When CrB2 (P6/mmm) is measured, the C11 is 583.7 GPa (single crystal, 300 K, rectangular parallelepiped resonance), the C12 is 117.3 GPa (single crystal, 300 K, rectangular parallelepiped resonance), the C13 is 119.7 GPa (single crystal, 300 K, rectangular parallelepiped resonance), the C33 is 343.3 GPa (single crystal, 300 K, rectangular parallelepiped resonance) and the C44 is 143.1 GPa (single crystal, 300 K, rectangular parallelepiped resonance). At the r2SCAN meta-GGA level, AlB2-type CrB2 shows a C11 of 618 GPa, a C12 of 90.9 GPa, a C13 of 68.6 GPa, a C33 of 402 GPa and a C44 of 147 GPa. According to r2SCAN+rVV10, CuH10As4O16 [P-1] has a C24 of 13.7 GPa, a C25 of -6.6 GPa, a C26 of -0.8 GPa, a C34 of 7.4 GPa, a C35 of 3.9 GPa and a C36 of -5.9 GPa. At the r2SCAN meta-GGA level, HfY5N6 [No. 12] shows a C11 of 373 GPa, a C12 of 92.7 GPa, a C13 of 93.9 GPa, a C22 of 371 GPa, a C23 of 93.4 GPa and a C33 of 372 GPa. At the r2SCAN meta-GGA level, SnIrRhMg [No. 216] shows a C11 of 203 GPa, a C12 of 170 GPa and a C44 of 105 GPa. According to r2SCAN meta-GGA, Mn5NaS8 [No. 1] has a C11 of 77.6 GPa, a C12 of 13.6 GPa, a C13 of 24.7 GPa, a C22 of 56.6 GPa, a C23 of 31.0 GPa and a C33 of 88.0 GPa. At the r2SCAN meta-GGA level, W3V8Zr [No. 156] shows a C11 of 333 GPa, a C12 of 162 GPa, a C13 of 173 GPa, a C33 of 290 GPa, a C44 of 79.6 GPa and a C14 of 3.5 GPa. According to r2SCAN meta-GGA, LaCuS2 [P21/c] has a C11 of 101 GPa, a C12 of 54.4 GPa, a C13 of 48.2 GPa, a C22 of 143 GPa, a C23 of 41.6 GPa and a C33 of 115 GPa. According to r2SCAN+rVV10, Bi4In2MgBa2 [No. 12] has a C46 of 5.1 GPa. At the r2SCAN+rVV10 level, PdNTe [No. 14] shows a C44 of 34.4 GPa, a C55 of 4.1 GPa, a C66 of 2.4 GPa, a C15 of -1.2 GPa, a C25 of -5.0 GPa and a C35 of -4.5 GPa. At the r2SCAN meta-GGA level, V2Bi4O11 [No. 2] shows a C44 of 48.6 GPa, a C55 of 36.5 GPa, a C66 of 38.1 GPa, a C14 of -5.6 GPa, a C15 of -4.0 GPa and a C16 of -16.1 GPa. At the r2SCAN meta-GGA level, LaAgMo2O8 [I-4] shows a C16 of 11.0 GPa. At the r2SCAN meta-GGA level, Ca2Al(SO4)2ClF2·4H2O [I4/m] shows a C16 of 6.0 GPa. At the r2SCAN meta-GGA level, LaNiCu [Pmma] shows a C11 of 112 GPa, a C12 of 56.6 GPa, a C13 of 92.9 GPa, a C22 of 93.2 GPa, a C23 of 59.3 GPa and a C33 of 116 GPa. According to r2SCAN meta-GGA, Rh5NiV2 [No. 139] has a C11 of 504 GPa, a C12 of 103 GPa, a C13 of 195 GPa, a C33 of 401 GPa, a C44 of 189 GPa and a C66 of 109 GPa. At the r2SCAN+rVV10 level, C12H10BiBr3N2 [No. 2] shows a C45 of -1.2 GPa, a C46 of 1.3 GPa and a C56 of -0.1 GPa. At the r2SCAN meta-GGA level, Al2V5 [No. 12] shows a C46 of 5.0 GPa.